DFT results

1. CaNb2O4 in Pbcm: HSE calculated least direct gap 2.35 eV
2. Sr2LaFe2O7 in I4/mmm: HSE calculated least direct gap 1.34 eV
3. hexagonal NaNbO2 in P63/mmc: r2SCANh calculated least direct gap 2.41 eV, calculated band gap with spin-orbit coupling 2.28 eV, density 5.69 g/cm³, energy above competing phases -96 meV/atom
4. orthorhombic CaTaO2N in Pmc21: HSE calculated least direct gap 2.82 eV, density 7.23 g/cm³, energy above competing phases 13 meV/atom [experimental value: CaTaO2N (alloy, Pnma): band gap = 2.44 eV]
5. Ag2InGaTe4 in I-4: HSE calculated least direct gap 1.08 eV, calculated band gap with spin-orbit coupling 0.85 eV [experimental value: AgGa0.5In0.5Te2 (alloy, I-42d): band gap = 1.12 eV (film, 295 K, optical absorption edge), band gap = 1.14 eV (film, optical absorption)]
6. monoclinic Ba(IO3)2 in C2/c: HSE calculated least direct gap 5.12 eV
7. tetragonal Ti2SnO6 in P42/mnm: HSE calculated least direct gap 3.27 eV, calculated band gap with spin-orbit coupling 3.27 eV
8. orthorhombic LaP3O9 in C2221: HSE calculated least direct gap 7.53 eV, density 3.40 g/cm³, energy above competing phases -14 meV/atom [experimental value: LaP3O9 (amorphous): density = 3.26 g/cm³ (melt-quenched glass)]